Computed values

Task: estimate the DFT-r2SCAN result for CuGe$_4$Se$_3$Te$_2$ in I4mm (pressurized to 4 GPa).
Answer: a-axis lattice constant 3.931 angstrom, c 27.98 angstrom, density ρ 6.501 g/cm3, average nearest-neighbor distance 2.588 angstrom, shortest bond length from Cu to its first coordination sphere 2.605 angstrom and longest Cu–neighbour distance in the first coordination sphere 2.779 angstrom

Task: estimate the r2SCAN+rVV10 result for h-BN in P63/mmc (-3.6% uniaxial strain along [1-100]).
Answer: a-axis lattice constant 2.440 angstrom, c 6.506 angstrom, density ρ 2.404 g/cm3, average nearest-neighbor distance 1.408 angstrom, shortest bond length from N to its first coordination sphere 1.408 angstrom and longest N–neighbour distance in the first coordination sphere 1.434 angstrom
As measured, unstrained BN (P63/mmc) has a = 2.504, c = 6.66 Å. As measured, unstrained BN (hexagonal, P63/mmc) has a density of 2.25 g/cm³ (theoretical).

Q: What does DFT-r2SCAN give for Hg$_2$GeSiP$_4$ in I$\bar{4}$?
A: The a-axis lattice constant is 5.691 angstrom, the c is 10.75 angstrom, the density ρ is 5.972 g/cm3 and the average nearest-neighbor distance is 2.341 angstrom.

Task: estimate the DFT-r2SCAN result for PtPd3Te2Se6 in P1.
Answer: a-axis lattice constant 6.395 angstrom, b lattice parameter 6.411 angstrom, c 7.655 angstrom, density ρ 7.910 g/cm3 and average nearest-neighbor distance 2.553 angstrom